First-principles data

When Ge5Si3 (Pmm2, no. 25) is calculated with PET-MAD-S 1.6 (machine-learned potential), the formation enthalpy is 0.01 eV per atom. We ran PBEsol on a two-dimensional (2D) nanosheet of HfSnSe4 (cell parameters taken from HfSnS4) and found that its density of states N(E) averaged over approximately EF ± 0.2 eV is 0.204 states/eV per atom. We ran LAK on cubic cesium lead bromide (Pm-3m, no. 221) and found that its hole effective mass (harmonic mean over directions) is 0.216 mₑ. When CsPbBr3 (Pnma) is measured, the hole mass is 0.24 m_e (single crystal, angle-resolved photoelectron spectroscopy). When SrAl2SnO6 (P4/mmm) is calculated with PBEsol, the cell volume per atom is 10.3 A^3/atom. When In5PAs4 (R3m) is calculated with PET-MAD-S 1.6 (machine-learned potential), the formation enthalpy is -0.38 eV per atom. When IrCu2Al3 (Fmm2, no. 42) is calculated with vdW-DF-C09, the density of states N(E) averaged over approximately EF ± 0.2 eV is 0.328 states/eV per atom. We ran PBEsol on a sheet of NiTe and found that its electron work function is 4.45 eV. When CdPb3TeSe3 (Cm) is calculated with PBEsol (remark: doubtful), the polycrystalline shear modulus in the Voigt-Reuss-Hill approximation is 20.72 GPa, the Young's modulus E in the Hill approximation is 52.21 GPa, the Voigt-Reuss-Hill Poisson ratio ν_VRH is 0.260, the longitudinal sound speed in the polycrystalline material is 2.881 km/s, the polycrystalline shear wave velocity is 1.641 km/s and the Debye temperature from elastic constants is 175.5 K. We ran PBE on thallium tetrachlorozincate (Tl2ZnCl4) (P21, no. 4) and found that its average Cl-site bond length (first coordination sphere) is 2.292 Å. We ran r2SCAN on Ca3Ga (Fm-3m, no. 225) (at 6 GPa) and found that its cell volume per atom is 25.5 A^3/atom. We ran PET-MAD-S 1.6 (machine-learned potential) on BeCd2HgTe4 (Pm, no. 6) and found that its bulk elastic modulus is 41 GPa. We ran WC on potassium yttrium tetrafluoride (KYF4) (R-3m, no. 166) and found that its calculated electronic band gap is 7.15 eV.